Relaxed structures from a DFT study of Ba on Nb's site in LiNbO3 (R3c)

They can include metastable forms and reference structures, such as a clean host or a free molecule. Learned potentials proposed many of the starting structures, and made any amorphous part.

A periodic cell (BaLi38Nb37O114, charge -3), relaxed in r2SCAN with forces of up to 0.13 eV/Å left:
190
Lattice="7.7065 10.3818 4.6279 12.8441 -1.4831 -4.6279 -5.1376 11.8649 -4.6279" pbc="T T T"
Li 7.705 10.379 -9.066
O 8.474 8.864 -7.766
O 6.009 10.472 -7.766
O 8.633 11.802 -7.764
Li 5.156 8.897 -6.953
Li 10.264 8.913 -6.954
Li 7.696 13.33 -6.952
Nb 10.265 5.939 -6.219
Nb 2.581 10.384 -6.219
Nb 10.272 14.817 -6.218
Ba 7.706 10.377 -5.778
O 12.168 3.004 -5.347
O 9.266 4.575 -5.337
O 6.764 5.704 -5.34
O 11.938 5.724 -5.343
O 4.174 7.339 -5.272
O 9.595 7.47 -5.343
O 6.366 8.466 -5.306
O 12.105 8.842 -5.273
O 1.557 9.043 -5.343
O -0.914 10.203 -5.349
O 4.241 10.2 -5.342
O 10.032 10.177 -5.306
O 1.898 11.932 -5.337
O 12.227 11.901 -5.339
O 6.719 12.496 -5.304
O 4.127 13.536 -5.339
O 9.283 13.472 -5.34
O 11.954 14.634 -5.337
O 6.838 14.957 -5.275
O 9.621 16.374 -5.342
O 11.864 17.933 -5.347
Li 10.286 2.976 -4.571
Li 7.718 7.295 -4.599
Li 0.003 11.847 -4.571
Li 5.028 11.911 -4.599
Li 10.37 11.934 -4.6
Li 12.826 16.317 -4.57
Li 12.891 7.301 -4.537
Li 2.447 7.43 -4.537
Li 7.778 16.412 -4.531
Nb 10.268 0.008 -3.904
Nb 7.694 4.429 -3.904
Nb 12.868 4.441 -3.913
Nb 5.153 8.81 -3.913
Nb -0.02 8.878 -3.914
Nb 10.341 8.955 -3.914
Nb -2.559 13.346 -3.904
Nb 12.864 13.346 -3.903
Nb 2.556 13.364 -3.903
Nb 7.622 13.376 -3.912
Nb 10.267 17.821 -3.913
Nb 15.406 17.785 -3.904
O 10.948 1.6 -3.052
O 11.168 4.283 -3.055
O 8.363 6.019 -3.063
O 8.585 8.762 -3.131
O 0.693 10.43 -3.056
O 5.864 10.426 -3.129
O -1.521 11.961 -3.052
O 3.6 11.993 -3.061
O 8.667 11.952 -3.129
O 11.154 13.13 -3.061
O 11.257 16.428 -3.055
O 13.688 17.58 -3.051
O 8.575 -0.15 -3.028
O 5.853 1.542 -3.02
O 3.567 3.064 -3.041
O 8.687 3.113 -3.013
O 13.848 3.065 -3.037
O 6.01 4.274 -3.026
O 3.236 5.924 -2.977
O 13.567 5.961 -3.024
O 0.947 7.514 -3.023
O 11.363 7.484 -3.032
O -1.702 8.72 -3.038
O 3.369 8.662 -3.031
O 13.801 8.737 -2.975
O 16.111 10.456 -3.043
O 13.842 11.966 -3.025
O 0.919 13.166 -3.013
O 16.286 13.196 -3.018
O -1.849 14.893 -3.028
O 3.264 14.902 -3.026
O 13.51 14.865 -3.014
O 8.386 14.996 -3.03
O 0.978 16.405 -3.019
O 16.391 16.397 -3.029
O 6.083 16.482 -2.978
O 3.439 17.621 -3.041
O 8.602 17.667 -3.023
O 10.971 19.358 -3.038
O 6.03 7.493 -2.854
O 11.043 10.372 -2.853
O 6.043 13.276 -2.852
Li 7.743 1.504 -2.267
Li 0.009 5.911 -2.277
Li 10.274 5.939 -2.322
Li 15.424 5.95 -2.277
Li 2.575 10.375 -2.32
Li 7.707 10.38 -2.258
Li -0.001 14.787 -2.266
Li 10.268 14.827 -2.32
Li 15.374 14.851 -2.267
Li 7.683 19.28 -2.277
Li 5.107 5.889 -2.23
Li 12.896 10.374 -2.231
Li 5.114 14.877 -2.231
Nb 0.024 2.955 -1.59
Nb 5.14 2.958 -1.595
Nb 10.357 2.976 -1.565
Nb 2.588 7.439 -1.602
Nb 7.699 7.412 -1.609
Nb 12.812 7.418 -1.601
Nb 17.977 7.439 -1.591
Nb -0.034 11.785 -1.565
Nb 5.14 11.869 -1.608
Nb 10.279 11.858 -1.608
Nb 15.416 11.868 -1.594
Nb 2.561 16.312 -1.594
Nb 7.717 16.282 -1.601
Nb 12.792 16.38 -1.564
Nb 5.116 20.743 -1.591
O 1.723 2.797 -0.761
O 9.579 4.549 -0.753
O 9.395 7.269 -0.751
O 17.265 8.99 -0.762
O 4.167 10.472 -0.751
O 1.718 11.673 -0.754
O 9.556 13.399 -0.751
O 11.821 14.919 -0.752
O 4.129 19.352 -0.762
O 1.891 0.049 -0.723
O 4.172 1.585 -0.742
O 6.812 2.804 -0.701
O 4.469 4.511 -0.715
O 1.553 6.045 -0.732
O 6.76 6.054 -0.669
O 11.869 6.065 -0.676
O 4.235 7.216 -0.687
O 14.537 7.219 -0.732
O 1.888 8.932 -0.676
O 7.035 8.967 -0.729
O 12.182 8.957 -0.687
O 9.265 10.505 -0.729
O 14.408 10.511 -0.714
O 19.561 10.509 -0.724
O 6.819 11.669 -0.729
O 11.925 11.724 -0.669
O 17.09 11.717 -0.744
O 4.432 13.362 -0.668
O 14.715 13.395 -0.7
O 1.591 14.943 -0.699
O 6.7 14.967 -0.686
O 4.241 16.118 -0.714
O 9.361 16.143 -0.676
O 1.856 17.837 -0.742
O 7.027 17.875 -0.73
O 1.667 20.581 -0.724
Li 7.732 4.447 0.017
Li 2.577 4.459 0.009
Li 5.138 8.888 0.024
Li 10.281 8.903 0.024
Li 15.398 8.898 0.008
Li 2.554 13.323 0.016
Li 7.697 13.349 0.024
Li 12.831 13.369 0.016
Li 5.14 17.782 0.01
Nb 5.145 5.927 0.741
Nb 10.256 5.931 0.705
Nb 2.577 10.395 0.705
Nb 7.705 10.38 0.716
Nb 12.841 10.389 0.742
Nb 5.128 14.823 0.743
Nb 10.283 14.813 0.705
O 3.467 5.762 1.607
O 5.831 7.475 1.596
O 10.939 7.494 1.573
O 3.589 9.024 1.574
O 8.687 9.013 1.591
O 13.826 9.019 1.607
O 6.03 10.214 1.591
O 11.158 10.21 1.597
O 8.399 11.914 1.591
O 6.127 13.457 1.598
O 8.589 14.624 1.574
O 5.824 16.361 1.606
Li 7.697 7.409 2.351
Li 5.138 11.871 2.351
Li 10.282 11.858 2.352

A periodic cell (BaLi38Nb37O114, charge -1), relaxed in r2SCAN:
190
Lattice="7.7065 10.3818 4.6279 12.8441 -1.4831 -4.6279 -5.1376 11.8649 -4.6279" pbc="T T T"
Li 7.695 10.393 -9.081
O 5.96 10.396 -7.824
O 8.614 11.814 -7.825
O 8.394 8.922 -7.688
Li 5.137 8.86 -6.925
Li 10.175 8.977 -6.904
Nb 10.362 14.911 -6.351
Nb 10.239 5.94 -6.25
Nb 2.54 10.351 -6.242
Ba 7.478 10.746 -5.81
O 9.264 13.399 -5.47
O 9.263 4.558 -5.372
O 11.933 5.726 -5.376
O 1.519 9.011 -5.364
O 4.222 10.139 -5.377
O -0.912 10.206 -5.353
O 12.203 11.897 -5.351
O 4.087 13.531 -5.383
O 11.94 14.63 -5.355
O 11.839 17.917 -5.361
O 12.158 2.978 -5.349
O 6.778 5.711 -5.341
O 4.262 7.346 -5.299
O 9.594 7.431 -5.31
O 6.473 8.623 -5.294
O 12.005 8.926 -5.286
O 9.765 10.147 -5.306
O 1.912 11.901 -5.333
O 6.884 14.771 -5.314
O 9.583 16.315 -5.349
Li 4.63 11.81 -4.671
Li 10.278 2.991 -4.634
Li 7.716 7.333 -4.631
Li 2.487 7.438 -4.56
Li 12.834 7.358 -4.573
Li 0.003 11.846 -4.595
Li 10.415 11.818 -4.599
Li 12.837 16.322 -4.567
Li 7.689 16.435 -4.599
O 6.296 12.518 -4.29
Nb 12.872 4.493 -3.979
Nb 8.018 13.54 -4
Nb 10.234 -0.034 -3.931
Nb 7.714 4.42 -3.919
Nb 5.192 8.763 -3.93
Nb -0.037 8.906 -3.893
Nb 10.259 8.962 -3.941
Nb -2.548 13.337 -3.927
Nb 12.863 13.327 -3.908
Nb 2.526 13.396 -3.91
Nb 10.249 17.793 -3.929
Nb 15.4 17.845 -3.878
O 3.563 3.067 -3.05
O 8.742 3.08 -3.058
O 13.908 3.122 -3.122
O 11.195 4.214 -3.064
O 13.546 5.991 -3.053
O 3.369 8.656 -3.054
O 8.557 8.726 -3.056
O 0.696 10.448 -3.055
O 16.111 10.446 -3.059
O 3.597 12.009 -3.068
O 8.712 11.984 -3.133
O 11.149 13.149 -3.073
O 16.299 13.158 -3.069
O -1.84 14.89 -3.061
O 11.252 16.423 -3.061
O 10.935 19.324 -3.055
O 8.555 -0.174 -3.042
O 5.848 1.531 -3.028
O 6.032 4.245 -3.045
O 3.232 5.928 -2.998
O 8.389 5.975 -3.048
O 0.935 7.532 -3.039
O 11.332 7.507 -3.048
O -1.712 8.75 -3.021
O 13.764 8.752 -2.982
O 5.814 10.339 -3.021
O -1.551 11.967 -3.03
O 13.83 11.96 -3.028
O 0.892 13.173 -3.028
O 6.108 13.229 -3.014
O 3.256 14.906 -3.037
O 13.516 14.856 -3.026
O 8.518 14.985 -2.97
O 0.973 16.407 -3.021
O 6.135 16.444 -3.032
O 16.4 16.418 -3.044
O 3.446 17.612 -3.035
O 8.574 17.63 -3.027
O 13.689 17.572 -3.036
O 11.014 1.417 -2.905
O 6.058 7.425 -2.897
O 11.008 10.407 -2.927
Li 12.918 1.599 -2.778
Li 7.739 1.491 -2.293
Li 0.008 5.915 -2.312
Li 5.101 5.859 -2.274
Li 10.297 5.924 -2.338
Li 15.402 5.996 -2.304
Li 2.563 10.364 -2.348
Li 7.7 10.396 -2.253
Li 12.86 10.378 -2.253
Li 0.001 14.784 -2.271
Li 15.397 14.832 -2.308
Li 5.104 14.899 -2.284
Li 7.681 19.299 -2.295
Li 10.358 14.84 -2.225
Nb 0.006 2.942 -1.62
Nb 5.126 2.954 -1.616
Nb 10.338 2.968 -1.592
Nb 7.713 7.418 -1.621
Nb 12.772 7.428 -1.622
Nb 17.963 7.425 -1.598
Nb 2.595 7.464 -1.629
Nb -0.01 11.801 -1.579
Nb 5.111 11.774 -1.602
Nb 10.29 11.85 -1.603
Nb 15.42 11.851 -1.607
Nb 2.547 16.326 -1.578
Nb 12.817 16.335 -1.589
Nb 7.686 16.363 -1.557
Nb 5.113 20.751 -1.591
O 4.164 1.574 -0.758
O 1.706 2.791 -0.793
O 1.544 6.056 -0.781
O 17.228 8.972 -0.795
O 1.723 11.677 -0.752
O 6.814 11.657 -0.753
O 4.488 13.369 -0.769
O 9.567 13.398 -0.757
O 6.704 14.938 -0.774
O 11.816 14.915 -0.76
O 1.887 0.05 -0.734
O 6.8 2.8 -0.708
O 4.458 4.505 -0.734
O 9.608 4.502 -0.729
O 6.751 6.023 -0.68
O 11.829 6.053 -0.715
O 4.23 7.22 -0.698
O 9.383 7.234 -0.725
O 14.494 7.185 -0.746
O 1.866 8.947 -0.693
O 7.023 8.93 -0.712
O 12.153 8.964 -0.701
O 4.152 10.44 -0.722
O 9.261 10.501 -0.745
O 14.41 10.501 -0.727
O 19.54 10.5 -0.743
O 11.944 11.718 -0.69
O 17.093 11.715 -0.738
O 14.728 13.389 -0.731
O 1.58 14.934 -0.712
O 4.244 16.121 -0.736
O 9.345 16.164 -0.672
O 1.851 17.838 -0.73
O 6.96 17.877 -0.699
O 4.116 19.384 -0.737
O 1.656 20.57 -0.725
Li 2.547 4.465 -0.09
Li 7.744 4.433 0.017
Li 5.128 8.869 0.043
Li 10.267 8.904 0.025
Li 15.364 8.865 -0.017
Li 2.587 13.326 -0.011
Li 7.695 13.339 -0.018
Li 12.844 13.37 0
Li 5.077 17.791 0.03
Nb 5.214 5.931 0.68
Nb 10.259 5.935 0.716
Nb 2.544 10.383 0.718
Nb 7.7 10.371 0.713
Nb 12.834 10.388 0.728
Nb 5.138 14.815 0.699
Nb 10.268 14.815 0.703
O 3.485 5.784 1.598
O 5.829 7.468 1.585
O 10.949 7.473 1.589
O 3.566 9.013 1.571
O 8.694 9.006 1.581
O 13.816 9.005 1.584
O 6.026 10.198 1.584
O 11.157 10.205 1.589
O 8.4 11.902 1.569
O 6.129 13.443 1.555
O 8.575 14.627 1.552
O 5.826 16.349 1.571
Li 5.138 11.863 2.322
Li 10.27 11.857 2.33
Li 7.701 7.412 2.367

A periodic cell (BaLi38Nb37O114, charge +1), relaxed in r2SCAN:
190
Lattice="7.7065 10.3818 4.6279 12.8441 -1.4831 -4.6279 -5.1376 11.8649 -4.6279" pbc="T T T"
Li 7.712 10.37 -9.068
O 8.497 8.87 -7.809
O 6.038 10.476 -7.721
O 8.656 11.758 -7.679
Li 5.138 8.84 -7.226
Li 10.341 8.969 -7.246
Li 7.689 13.28 -6.921
Nb 10.253 5.985 -6.191
Nb 2.595 10.41 -6.202
Nb 10.271 14.844 -6.205
Ba 7.743 10.183 -5.792
O 6.029 8.343 -5.457
O 10.277 10.007 -5.473
O 6.844 5.708 -5.399
O 4.766 7.567 -5.435
O 11.577 9.295 -5.44
O -0.914 10.213 -5.356
O 12.171 11.983 -5.411
O 4.159 13.513 -5.359
O 12.162 3.046 -5.348
O 9.291 4.583 -5.335
O 11.94 5.792 -5.335
O 9.525 7.485 -5.275
O 1.597 9.05 -5.316
O 4.237 10.252 -5.253
O 1.876 11.952 -5.332
O 6.84 12.349 -5.311
O 9.314 13.495 -5.311
O 11.963 14.699 -5.341
O 6.824 14.883 -5.288
O 9.615 16.415 -5.336
O 11.848 17.969 -5.336
Li -0.061 11.901 -4.786
Li 12.873 16.382 -4.754
Li 10.276 2.967 -4.609
Li 5.117 11.947 -4.595
Li 10.37 11.945 -4.57
Li 7.763 16.39 -4.556
Li 7.627 7.228 -4.522
Li 12.918 7.295 -4.482
Li 2.416 7.432 -4.495
Nb 12.835 13.255 -4.007
Nb 2.69 13.409 -4.013
Nb 15.469 17.769 -3.97
Nb 10.287 0.005 -3.877
Nb 7.707 4.431 -3.907
Nb 12.845 4.439 -3.899
Nb -0.037 8.867 -3.95
Nb 7.638 13.335 -3.931
Nb -2.605 13.422 -3.941
Nb 10.276 17.82 -3.896
Nb 10.261 8.818 -3.744
Nb 5.031 8.987 -3.736
O -1.487 12.044 -3.176
O 13.734 17.541 -3.153
O 5.821 1.57 -3.054
O 3.568 3.144 -3.076
O 6.009 4.309 -3.069
O 11.134 4.31 -3.054
O 8.323 6.041 -3.052
O 3.235 6.063 -3.073
O 13.695 8.711 -3.07
O 8.469 8.815 -3.142
O 5.899 10.501 -3.067
O 8.706 11.938 -3.134
O 13.826 11.967 -3.06
O 11.179 13.149 -3.066
O 0.925 13.309 -3.073
O 13.62 14.819 -3.081
O 3.291 14.927 -3.066
O 0.987 16.465 -3.053
O 3.448 17.635 -3.079
O 8.582 -0.153 -3.01
O 10.958 1.605 -3.04
O 8.684 3.103 -3.024
O 13.807 3.096 -2.998
O 13.544 5.979 -3.021
O 11.3 7.442 -3.041
O 0.95 7.536 -3.024
O -1.689 8.737 -3.027
O 3.321 8.76 -3.028
O 0.647 10.441 -3
O 16.065 10.45 -3.05
O 3.566 12.025 -3.041
O 16.299 13.177 -3.021
O -1.878 14.96 -3.048
O 8.371 14.989 -3.038
O 16.433 16.407 -3.041
O 6.096 16.502 -2.995
O 11.266 16.469 -2.991
O 8.597 17.684 -3.036
O 10.953 19.369 -3.011
O 6.027 7.59 -2.932
O 10.96 10.359 -2.923
O 6.022 13.256 -2.898
Li -0.022 14.959 -2.351
Li 7.705 1.506 -2.347
Li -0.03 5.934 -2.281
Li 5.092 5.937 -2.312
Li 10.226 5.919 -2.272
Li 15.433 5.941 -2.27
Li 2.527 10.408 -2.257
Li 12.858 10.366 -2.265
Li 10.24 14.846 -2.336
Li 15.517 14.808 -2.287
Li 7.685 19.3 -2.295
Li 7.704 10.444 -2.182
Li 5.15 14.905 -2.247
Nb 0.134 12.049 -1.865
Nb 12.972 16.113 -1.803
Nb -0.011 2.973 -1.593
Nb 5.146 3.016 -1.616
Nb 10.366 3.035 -1.609
Nb 2.528 7.405 -1.566
Nb 7.664 7.434 -1.576
Nb 12.882 7.421 -1.565
Nb 17.988 7.464 -1.59
Nb 5.12 11.944 -1.558
Nb 10.264 11.895 -1.593
Nb 15.416 11.869 -1.587
Nb 2.585 16.321 -1.626
Nb 7.723 16.285 -1.633
Nb 5.117 20.79 -1.619
O 4.148 1.653 -0.802
O 1.699 2.835 -0.757
O 9.581 4.564 -0.766
O 9.381 7.308 -0.78
O 4.111 10.518 -0.756
O 1.615 11.676 -0.755
O 9.577 13.453 -0.754
O 1.594 14.95 -0.751
O 11.854 15.016 -0.756
O 1.887 17.861 -0.804
O 4.154 19.361 -0.802
O 1.884 0.074 -0.736
O 6.827 2.834 -0.743
O 4.453 4.563 -0.745
O 1.558 6.034 -0.704
O 6.716 6.084 -0.699
O 11.865 6.078 -0.708
O 4.212 7.274 -0.719
O 14.548 7.279 -0.704
O 1.837 8.953 -0.712
O 7.009 9 -0.719
O 12.168 8.962 -0.722
O 17.28 9.005 -0.74
O 9.249 10.543 -0.725
O 14.4 10.505 -0.726
O 19.567 10.533 -0.695
O 6.797 11.717 -0.703
O 11.924 11.717 -0.716
O 17.078 11.707 -0.735
O 4.41 13.421 -0.661
O 14.712 13.404 -0.714
O 6.703 14.989 -0.692
O 4.247 16.142 -0.718
O 9.39 16.19 -0.724
O 7.041 17.892 -0.731
O 1.668 20.605 -0.733
Li 2.593 4.461 0.03
Li 7.712 4.498 -0.002
Li 5.124 8.928 0.044
Li 10.277 8.935 0.035
Li 15.429 8.941 0.039
Li 7.695 13.377 0.035
Li 12.831 13.368 0.046
Li 5.16 17.796 -0.014
Li 2.569 13.359 0.061
Nb 5.112 5.961 0.725
Nb 10.272 5.962 0.7
Nb 2.556 10.384 0.71
Nb 7.69 10.412 0.737
Nb 12.852 10.394 0.724
Nb 10.256 14.875 0.701
Nb 5.14 14.876 0.75
O 10.944 7.518 1.55
O 3.446 5.791 1.597
O 5.802 7.511 1.581
O 3.54 9.041 1.585
O 8.679 9.037 1.58
O 13.821 9.051 1.633
O 6.004 10.248 1.588
O 11.157 10.225 1.577
O 8.391 11.957 1.591
O 6.131 13.491 1.605
O 8.599 14.686 1.584
O 5.821 16.396 1.626
Li 7.694 7.418 2.299
Li 10.295 11.906 2.311
Li 5.11 11.893 2.351

A periodic cell (BaLi38Nb37O114, charge +3), relaxed in r2SCAN:
190
Lattice="7.7065 10.3818 4.6279 12.8441 -1.4831 -4.6279 -5.1376 11.8649 -4.6279" pbc="T T T"
Li 7.705 10.379 -9.044
O 8.45 8.878 -7.683
O 6.033 10.485 -7.682
O 8.633 11.775 -7.681
Li 5.165 8.838 -7.172
Li 10.31 8.951 -7.174
Li 7.64 13.35 -7.172
Nb 10.258 5.954 -6.152
Nb 2.596 10.381 -6.152
Nb 10.262 14.801 -6.153
Ba 7.706 10.379 -5.768
O 6.858 5.722 -5.367
O 4.86 7.601 -5.416
O 6.127 8.376 -5.429
O 11.535 9.305 -5.415
O 10.231 10.013 -5.429
O 12.164 11.974 -5.367
O 6.76 12.748 -5.429
O 4.096 13.442 -5.367
O 6.722 14.232 -5.416
O 12.184 3.02 -5.313
O 9.301 4.544 -5.295
O 11.943 5.756 -5.283
O 1.583 9.022 -5.283
O -0.907 10.181 -5.313
O 1.855 11.916 -5.295
O 11.961 14.678 -5.295
O 9.591 16.361 -5.283
O 11.84 17.937 -5.313
O 9.547 7.458 -5.232
O 4.255 10.246 -5.232
O 9.315 13.435 -5.232
Li 10.296 2.894 -4.752
Li -0.072 11.878 -4.752
Li 12.893 16.365 -4.753
Li 7.661 7.284 -4.513
Li 12.923 7.264 -4.451
Li 2.397 7.417 -4.451
Li 10.408 11.888 -4.512
Li 5.047 11.964 -4.513
Li 7.793 16.457 -4.451
Nb 7.624 4.5 -3.966
Nb 12.837 13.249 -3.966
Nb 2.654 13.389 -3.965
Nb 10.232 -0.054 -3.907
Nb 12.855 4.425 -3.87
Nb -0.026 8.895 -3.87
Nb -2.594 13.407 -3.906
Nb 10.286 17.816 -3.87
Nb 15.477 17.784 -3.907
Nb 10.257 8.795 -3.713
Nb 5.058 8.961 -3.713
Nb 7.801 13.38 -3.713
O 10.882 1.593 -3.136
O 8.472 8.778 -3.103
O 5.934 10.516 -3.103
O 8.709 11.845 -3.103
O -1.492 12.022 -3.135
O 13.727 17.524 -3.135
O 8.553 -0.196 -2.994
O 5.802 1.544 -3.019
O 8.579 3.033 -3.034
O 3.573 3.124 -3.047
O 13.827 3.078 -2.965
O 6.001 4.302 -3.042
O 3.237 6.04 -3.037
O 8.339 5.997 -3.02
O 13.558 5.958 -2.994
O 11.308 7.428 -3.007
O 0.95 7.522 -2.993
O -1.678 8.729 -2.965
O 3.348 8.736 -3.007
O 13.698 8.679 -3.037
O 16.055 10.428 -3.049
O 13.822 11.942 -3.043
O 3.593 12.022 -3.019
O 11.184 13.119 -3.019
O 16.309 13.149 -3.018
O 0.906 13.296 -3.034
O 13.63 14.81 -3.035
O -1.877 14.933 -2.995
O 3.294 14.895 -3.043
O 8.461 14.975 -3.007
O 1.006 16.446 -3.018
O 6.182 16.419 -3.037
O 16.44 16.402 -2.994
O 3.489 17.586 -3.048
O 8.608 17.658 -2.993
O 10.968 19.331 -2.965
O 11.178 4.251 -2.947
O 6.042 7.571 -2.892
O 10.969 10.343 -2.893
O 0.662 10.436 -2.948
O 6.105 13.225 -2.892
O 11.276 16.451 -2.947
Li 7.605 1.401 -2.308
Li 15.53 14.782 -2.308
Li -0.019 14.955 -2.308
Li -0.028 5.915 -2.248
Li 5.083 5.932 -2.248
Li 10.278 5.9 -2.227
Li 15.438 5.914 -2.248
Li 12.868 10.332 -2.249
Li 2.541 10.391 -2.228
Li 10.298 14.846 -2.227
Li 5.165 14.874 -2.248
Li 7.706 19.308 -2.248
Li 7.705 10.379 -2.128
Nb 10.056 2.971 -1.805
Nb 0.115 12.046 -1.805
Nb 12.944 16.119 -1.805
Nb -0.003 2.941 -1.57
Nb 5.133 2.991 -1.581
Nb 18.001 7.422 -1.57
Nb 15.39 11.845 -1.581
Nb 2.594 16.301 -1.581
Nb 5.118 20.774 -1.57
Nb 2.535 7.384 -1.538
Nb 7.676 7.395 -1.532
Nb 12.884 7.399 -1.538
Nb 10.305 11.845 -1.532
Nb 5.136 11.896 -1.532
Nb 7.697 16.353 -1.537
O 4.142 1.632 -0.76
O 17.063 11.666 -0.761
O 1.913 17.84 -0.761
O 1.884 0.044 -0.683
O 1.706 2.809 -0.729
O 6.82 2.813 -0.715
O 4.45 4.537 -0.702
O 9.646 4.459 -0.726
O 1.568 6.02 -0.668
O 6.725 6.049 -0.664
O 11.882 6.024 -0.696
O 4.218 7.242 -0.682
O 9.4 7.227 -0.739
O 14.55 7.243 -0.669
O 1.846 8.941 -0.696
O 12.168 8.928 -0.683
O 7.031 8.961 -0.68
O 17.261 8.969 -0.729
O 4.129 10.488 -0.738
O 9.272 10.503 -0.679
O 14.393 10.481 -0.702
O 19.568 10.505 -0.682
O 1.608 11.659 -0.725
O 6.816 11.674 -0.68
O 11.947 11.695 -0.664
O 4.446 13.394 -0.664
O 9.589 13.423 -0.738
O 14.702 13.395 -0.715
O 1.596 14.93 -0.715
O 6.732 14.968 -0.682
O 11.863 15.02 -0.725
O 4.274 16.12 -0.702
O 9.389 16.173 -0.696
O 7 17.875 -0.669
O 4.15 19.359 -0.729
O 1.666 20.589 -0.683
Li 2.585 4.441 0.063
Li 7.705 4.47 0.072
Li 5.135 8.894 0.078
Li 10.276 8.895 0.078
Li 15.407 8.913 0.063
Li 2.588 13.334 0.072
Li 7.705 13.348 0.078
Li 12.823 13.333 0.072
Li 5.124 17.782 0.063
Nb 10.307 5.932 0.737
Nb 2.553 10.35 0.737
Nb 10.255 14.855 0.737
Nb 5.106 5.929 0.766
Nb 7.705 10.379 0.78
Nb 12.858 10.353 0.766
Nb 5.15 14.855 0.767
O 5.807 7.482 1.62
O 10.968 7.46 1.607
O 3.546 9.014 1.608
O 8.695 8.998 1.62
O 6.014 10.214 1.62
O 11.164 10.185 1.621
O 8.407 11.927 1.62
O 6.145 13.473 1.621
O 8.603 14.665 1.609
O 3.457 5.753 1.659
O 13.836 9.013 1.659
O 5.824 16.372 1.658
Li 7.712 7.377 2.339
Li 5.102 11.874 2.339
Li 10.301 11.886 2.34
